DFT results

With DFT (r2SCAN), we obtain for Cd$_3$MgO$_4$ (Pmmm) a volume per atom of 12 Å3/atom.
With DFT (r2SCAN), we obtain for In$_5$PAs$_2$Sb$_2$ (Imm2) (+3.6% [100]/[001] shear strain) (remark: without LO-TO splitting) a highest-frequency Γ mode without LO–TO splitting of 307 cm⁻¹.
Calculations on NaLi$_2$AgSr$_2$S$_4$ (Cm) with HISS+SOC yield a calculated energy gap of 3.9 eV.
Calculations on FeNbF$_6$ (Fm$\bar{3}$m) (ε$_{biax}$ = +1% in the (001) plane) with DFT (r2SCAN) yield a spin polarisation in the vicinity of the Fermi level of -100 %.
Calculations on InGa$_4$AlAs$_6$ (P3m1) with DFT (PBEsol) yield a c$_{33}$ of 146.2 GPa, a c$_{44}$ of 29.93 GPa, a Poisson's ratio (Voigt–Reuss–Hill average) of 0.262, a hardness (Vickers, empirical estimate) of 5.679 GPa, a longitudinal sound velocity v$_l$ (polycrystalline) of 4.779 km/s and a polycrystalline shear wave velocity of 2.713 km/s.
With optB88-vdW, we obtain for tetradymite-type Sb$_2$SeTe$_2$ a volume per atom of 32 Å3/atom. As measured, it has a volume of 30.32 Å³/atom (302 K, diffraction).
With WC, we obtain for SiGe (R$\bar{3}$m) (+1.5% biaxial strain in (0001), no Poisson relaxation) an energy difference ΔE with respect to the unstrained lattice of 5.987 meV per atom and a direction-averaged in-plane stress σ$_{ip}$ (positive for tension) of 2.924 GPa.
With PET-OMat-S (machine-learned potential), we obtain for K2NiF4-type calcium orthosilicate (+2% biaxial strain in (100), no Poisson relaxation) an energy difference ΔE with respect to the unstrained lattice of 9.650 meV per atom and a direction-averaged in-plane stress σ$_{ip}$ (positive for tension) of 6.706 GPa.